| crystal | symmetry | case | observed | functional | remark | result |
|---|---|---|---|---|---|---|
| Si5C3 | - | 2D slab | - | r2SCAN | - | average two-dimensional elastic modulus E2D 133.9 N/m |
| Ga5PAs4 | R3m, rhombohedral | (11-20) facet, film thickness 4.0 Å | GaP0.2As0.8 (alloy, F-43m): band gap 1.67 eV (polycrystal, 1e+17 carriers per cm³, 300 K, direct, electroreflectance) | PBE | - | computed band gap 1.6 eV |
| Pt4SSe7 | Pm, monoclinic | 2D slab, 1-layer slab | - | rev-vdW-DF2 | - | formation enthalpy -0.3 eV atom⁻¹ |
| KNiPS4 | P42/mnm, tetragonal | neutral K vacancy, 28 atoms per supercell, pure elements as reference | - | r2SCAN | - | formation energy 3.5 eV |
| InGaAs2 | C2, monoclinic | (100) facet, film thickness 14.8 Å | bulk Ga0.5In0.5As (alloy, F-43m): band gap 0.81 eV | PBE | - | computed band gap 0.6 eV |
| RhIr3O8 | P2/m, monoclinic | neutral Ir vacancy (site 1 of 2), 24 atoms per supercell, pure elements as reference | - | r2SCAN | doubtful: it includes the strain energy of another functional's geometry | formation energy 4.6 eV |
| InNbSi2 | R3m | (11-20) surface, 6.9 Å film | - | PBE | - | density of states within about 0.2 eV of the Fermi energy 0.490 states/eV per atom |
| antifluorite Li2S | Fm-3m | (110) surface, 6.0 Å film | - | BLYP | doubtful: it includes the strain energy of another functional's geometry | surface energy per unit area 0.4 J m-2 |
| LaTiSi2 | Pmn21, orthorhombic | (100) facet, film thickness 5.6 Å | - | PBEsol | - | density of states within about 0.2 eV of the Fermi energy 0.975 states/eV per atom |
| MoReS3Se | Pm, monoclinic | - | - | PBE+D3(BJ) | - | computed band gap 0.0 eV |
| Ru2GaAl | P4/mmm | (110) surface, 6.3 Å film | - | WC | - | density of states within about 0.2 eV of the Fermi energy 0.997 states/eV per atom |
| MoSi2-type Au2Al | I4/mmm, tetragonal | (001) facet, film thickness 17.5 Å | bulk Au2Al (phase not stated): band gap 0 eV (metallic, no gap) | vdW-DF-cx | - | computed band gap 0.0 eV |
| AlBN2 | Pmc21, orthorhombic | (010) facet, film thickness 20.1 Å | - | HSE06 | - | computed band gap 3.1 eV |
| YSc2AlN4 | Cm, monoclinic | (010) facet, film thickness 7.9 Å | - | PBEsol | - | average distance from each atom to its closest neighbor 2.046 Å; film thickness (nucleus to nucleus) 6.531 Å; shortest interatomic distance 1.826 Å |
| TlGaPAs | P3m1, trigonal | (11-20) facet, film thickness 4.1 Å | - | LDA | - | IP 5.5 eV |
| WMoTe4 | P-6m2, hexagonal | - | - | rev-vdW-DF2 | - | formation enthalpy -0.2 eV atom⁻¹ |
| rock-salt indium(III) nitride | Fm-3m, cubic | (110) facet, film thickness 6.6 Å | - | PBEsol | - | surface energy per unit area 1.6 J m-2 |
| NaO4I | C2/c, monoclinic | F on the O site, site fraction 1/16 | - | PBEsol | - | net spin magnetisation per cell 1 Bohr magnetons; maximum site-projected spin moment 0.190 Bohr magnetons |
| ZrSSe | C2/m | sheet, 1 layer | ZrSSe (P-3m1): band gap 1.46 eV (single crystal, n-type, approximate) | HSE06@PBE | - | computed band gap 1.5 eV |
| CaCO | I4mm, tetragonal | (100) facet, film thickness 9.0 Å | - | PBE | - | vacuum work function 2.6 eV |
| Hg4ZnTe5 | R3m, rhombohedral | (11-20) facet, film thickness 9.1 Å | - | LDA | - | computed band gap 0.9 eV |
| Cd5S3Se2 | R3m, rhombohedral | - | - | PBE | - | a 4.269 Å; c-axis lattice parameter 52.35 Å; calculated density 4.921 g cm⁻³; average distance from each atom to its closest neighbor 2.598 Å; shortest interatomic distance 2.566 Å |
| TaNbW2Se8 | P-6m2, hexagonal | neutral W vacancy, 36-atom host supercell | - | PBE+D3(BJ) | - | density of states within about 0.4 eV of the Fermi energy 0.612 states/eV per atom |
| orthorhombic tridymite (silicon dioxide) | C2221, orthorhombic | (110) facet, film thickness 13.1 Å | SiO2 (amorphous): mean surface energy 0.27 J/m² (surface enthalpy) | MACE-MPA-0 (machine-learned potential) | - | surface energy per unit area 1.7 J m-2 |
| Fe3Si (triiron silicide) | Fm-3m, cubic | (110) facet, film thickness 7.9 Å | - | PBE | - | density of states within about 0.2 eV of the Fermi energy 0.929 states/eV per atom; spin polarization P close to the Fermi level -33.95 %; maximum site-projected spin moment 2.610 Bohr magnetons |
| Cd2SSe | P4/mmm, tetragonal | (110) facet, film thickness 13.8 Å | - | LDA | - | surface energy per unit area 0.4 J m-2 |
| In2Ga2AlP5 | R3m, rhombohedral | - | - | LDA | - | conduction-band effective mass 0.08 m_0 |
| Bi2Te3 (bismuth(III) telluride) | - | Si on the Bi site in a sheet, 7.14% Si doping | - | PBE | - | IP 5.0 eV |
| Li2TaNbO6 | R3, rhombohedral | - | - | PW91 | - | volume per atom 11 Å3/atom |
| PtS2 | P-3m1 | sheet, 2 layers | PtS2 (1T layered, P-3m1): band gap 1.03 eV (few layers, film, 3.8 nm, 77 K, STS) | HSE06 | - | computed band gap 1.5 eV |
| Pt2SnSi | Pmn21, orthorhombic | - | - | PBEsol | - | a 3.579 Å; unit cell dimension b 6.263 Å; c-axis lattice parameter 6.069 Å; calculated density 13.11 g cm⁻³; average distance from each atom to its closest neighbor 2.534 Å; shortest interatomic distance 2.450 Å |
| Sc3Al2N5 | C2/m | - | - | PBE | - | conduction-band effective mass 0.35 m_0 |